rhombohedral Cr2Se3 in #148 by r2SCAN → highest magnetic moment on any atom 3.03 μ_B, magnetization 0.68 T, absolute value of the spin polarization at EF 100 %, magnetic energy difference ΔE = E_other − EFM (lowest-energy other order) 14.8 meV per magnetic atom [experiment: ordered moment = 2.6 μB (for Cr, 6.5 K, quoted from the magnetic structure study of Adachi et al.)]
BaIrN in #123 by r2SCAN+D3 → V/N 21.3 Å³/atom
BiOF in #62 by r2SCAN+rVV10 → ω_max(Γ) without LO-TO splitting 516 cm-1, frequency ω of the phonon with the highest Raman intensity 220 cm-1, Raman scattering efficiency of the strongest peak above 50 cm⁻¹ 601.7 10⁻⁹ per cm and steradian, differential Raman cross-section per unit volume summed over all non-LO lines above 50 cm⁻¹ 1448.9 10⁻⁹ per cm and steradian, integrated intensity of the dominant Raman line normalised to the sum over all lines above 50 cm⁻¹ (LO lines excluded) 42 %
Cs2Ge2Br3Cl3 in #156 by r2SCAN+rVV10 → calculated band gap Eg 3.35 eV
RbNbMoO6 in #160 by PBE → E_f -2.19 eV per atom
Pb2MgWO6 in #146 by r2SCAN → E_f -2.10 eV per atom
Pb2HgBr2F2 in I4/mmm by HSE06+D3 → calculated minimum direct band gap 2.62 eV, mass density 7.97 g cm⁻³, formation energy ΔEcp relative to the most competing phases 68 meV/atom
LaB2N in #65 by r2SCAN → E_f -0.98 eV per atom
KNa2Ni2N2 in #71 by r2SCAN+rVV10 → lowest of the three principal plasma energies 0.82 eV, solar absorptance αs (flat surface) 60 %, −ε1/ε2 at 633 nm 0.75, power reflection coefficient at 633 nm 40 %, visible light transmittance of a film 10 nm thick 88 %, variation of reflectance R with polarisation at 633 nm 80 points
ZnO in #223 by r2SCAN, of the electrons alone, at long wavelengths → optical refractive index 1.915, birefringence Δn 0.000 [experiment: ZnO (hexagonal, P63mc): size of the birefringence = 0.016 (at 589 nm); ZnO (zincite, P63mc): refractive index = 2.008 (at 589 nm)]
Ca2Pd in #62, wavelength: 300, thickness: 10 by r2SCAN, from the optical spectrum → Drude plasma frequency 2.95 eV
Cs2PdP2 in Cmcm by r2SCAN+rVV10 → mass density 4.62 g cm⁻³, cohesive energy of the solid 3.04 eV per atom, DOS at EF 0.132 per eV per atom
CuC4N3 in #46 by an optimally tuned hybrid (PBE-based, with a spin-orbit correction) → excess of the minimum direct energy gap over Eg as predicted by the optimally tuned hybrid 0.05 eV
CaBeSiO4 in #82 by r2SCAN+rVV10 → formation energy ΔEcp relative to the most competing phases 32 meV/atom
KNa2HSe2 in #186 by HSE06 → calculated band gap Eg 3.04 eV
Ti2AlC MAX phase in P63/mmc by r2SCAN → V/N 13.9 Å³/atom